CoNi₇ in P6̄m2, Cu(Ni) center (site 1 of 3), 1 out of 21 by v2-sregTM -> electronic DOS in a window of about ±0.4 eV centered on the Fermi energy 1.353 states/eV per atom, spin polarisation in the vicinity of the Fermi level -73.15 %, M_tot per cell 18.38 μB, highest spin moment of any atom 1.860 μB
AgHfTa (110) surface in P4/nmm, 14.4 Å thick film by MS-PBEl -> work function φ 4.31 eV
Sr2Rh4AgSb3 in P-4m2, Au substituting for Rh (site 1 of 3), 1 in 16 by optB88-vdW -> electronic DOS in a window of about ±0.4 eV centered on the Fermi energy 0.692 states/eV per atom
Ag₆Au₃Ni₂Rh in Cmmm by HISS -> cell volume per atom 16.1 Å3/atom
Zn3CdHg6S4Te6 in Pm by SG4 -> cell volume per atom 28.6 Å3/atom
Mn₂O₇PV in Cm, Zn(Mn) center, 1 out of 8 by r²SCAN+rVV10 (remark: doubtful: it includes the strain energy of another functional's geometry) -> substitution energy 1.08 eV
AgPd₂Sc₄ (0001) surface in R3̄m, 7.4 Å thick film by r²SCAN -> work function φ 2.76 eV
AuMg₂Sr in Cmcm, K(Sr) center, 1 out of 8 by PET-MAD-S 1.6 (machine-learned potential) -> substitution energy 1.07 eV
PdRh₂ in P3̄m1, Au(Pd) center, 1 out of 9 by GGA-PBEsol -> substitution energy 0.21 eV
FePt₂Ta (100) surface in I4/mmm, 5.7 Å thick film by v2-sregTM -> work function φ 4.89 eV
AlNb₂Ta₂V in C2/m by HSE (remark: doubtful: it includes the strain energy of another functional's geometry) -> formation energy referenced to the R3̄m phases of Nb₂V₃Al and Nb₂Ta₃Al -7.653 meV per atom
Al₄Ga₄SSeTe₁₀ in P1 by r²SCAN -> formation energy referenced to the Cm phases of Al₂Ga₂STe₅ and Al₂Ga₂SeTe₅ -0.316 meV per atom
CoGeMn in P6₃/mmc by GGA-PBEsol -> electronic DOS in a window of about ±0.4 eV centered on the Fermi energy 0.789 states/eV per atom, spin polarisation in the vicinity of the Fermi level -11.98 %, highest spin moment of any atom 2.502 μB [observed: ordered moment 2.4 μB (hexagonal Ni2In-type, for Mn, NMR)]
Ag₃CuLa₄ (110) surface in P4/mmm, 10.5 Å thick film by HSE03 -> work function φ 2.85 eV
Ge₃RuSr (112̄0) surface in P6₃/mmc, 12.3 Å thick film by HSE -> calculated band gap 0.00 eV
CoFeN₄Sr₂ in Cmc2₁ by HSE -> calculated band gap 0.00 eV
IrO2 in P42/mnm by r²SCAN -> cell volume per atom 10.8 Å3/atom [observed: volume 10.68 Å³/atom (diffraction)]
CN₄Si₂ in Aea2 by r²SCAN -> calculated largest eigenvalue gap in the neighborhood of the Fermi level 4.934 eV, calculated ε(lowest unoccupied) − ε(highest occupied) 4.934 eV
CMo₃N₃Ta₃ in P4mm, vanadium incorporated on the Mo sublattice (next to 2 N), 1 out of 12 by HSE -> substitution energy -0.39 eV
BaCaPbSe₄Sr in P2/m by GGA-PBEsol (remark: doubtful) -> effective mass of electrons 0.44 m₀
BaSiO3 in R-3m by SevenNet-0 (machine-learned potential) -> heat of formation -2.74 eV per atom [observed: BaSiO3 (P212121): formation enthalpy -1623.6 kJ/mol (298 K)]
C₃HfNbW (112̄0) surface in P3m1, 9.5 Å thick film by HSE -> calculated band gap 0.00 eV
PSc₃ in Pnma, Hf(Sc) center (3-fold site), 1 out of 24 by r²SCAN+D3(BJ)-ATM -> substitution energy 0.28 eV
Mo₂RhV₃ (110) surface in P4/mmm, 6.4 Å thick film by HSE -> work function φ 4.67 eV